Simulation summary

Calculations on C$_{3}$Nb$_{2}$Ta$_{2}$ (space group C2/m, monoclinic) with DFT-PBEsol yield a cell volume per atom of 12.3 A^3/atom.
With SevenNet-0 (machine-learned potential), we obtain for Ac$_{2}$HfN$_{2}$Se$_{2}$ (space group I4/mmm, tetragonal) a cell volume per atom of 21.2 A^3/atom.
Calculations on K2ZnSnSe4 (space group I-42m) with DFT-r2SCAN yield a cell volume per atom of 27.4 A^3/atom.
With DFT-PBEsol, we obtain for BrClCs$_{6}$O$_{2}$ (space group Cmmm, orthorhombic) a cell volume per atom of 35.7 A^3/atom.
Calculations on FGaSe (space group C2/m, monoclinic) with r2SCAN+D3(BJ) yield a cell volume per atom of 19.1 A^3/atom.
With DFT-r2SCAN, we obtain for BiCa$_{2}$LaO$_{6}$ (space group C2/m, monoclinic) a cell volume per atom of 15.2 A^3/atom.
Calculations on AlCa$_{2}$IrO$_{6}$ (space group C2/m, monoclinic) with DFT-r2SCAN yield a cell volume per atom of 10.9 A^3/atom.
Calculations on AgCaSn$_{2}$ (space group P4/nmm, tetragonal) with DFT-r2SCAN yield a cell volume per atom of 24.8 A^3/atom.
With DFT-PBEsol, we obtain for Mo$_{5}$Sn$_{2}$V (space group P$\bar{4}$m2, tetragonal) a cell volume per atom of 16.0 A^3/atom.
With DFT-PBEsol, we obtain for CaO$_{3}$Zn$_{2}$ (space group I$\bar{4}$m2, tetragonal) a cell volume per atom of 13.4 A^3/atom.
When As2BaGe2 (P42mc) is measured, the volume is 26.26 Å³/atom (diffraction). Calculations on As$_{2}$BaGe$_{2}$ (space group P4$_{2}$mc, tetragonal) with SOGGA11 yield a cell volume per atom of 26.6 A^3/atom.
With optB88-vdW, we obtain for Cu$_{2}$PdZn$_{2}$ (space group R$\bar{3}$m, rhombohedral) a cell volume per atom of 13.7 A^3/atom.
With DFT-r2SCAN, we obtain for PdRb$_{2}$S$_{2}$ (space group Cmc2$_{1}$, orthorhombic) a cell volume per atom of 27.3 A^3/atom.
With DFT (LDA), we obtain for HgPbSSe (space group P3m1, trigonal) a cell volume per atom of 29.9 A^3/atom.
Calculations on CrNi$_{3}$Ti$_{4}$ (space group P4/mmm, tetragonal) with DFT-PBEsol yield a cell volume per atom of 13.2 A^3/atom.
With N12, we obtain for CoNi$_{3}$ (space group P$\bar{6}$m2, hexagonal) (under biaxial strain of +1.5% in the (0001) plane) a cell volume per atom of 10.6 A^3/atom.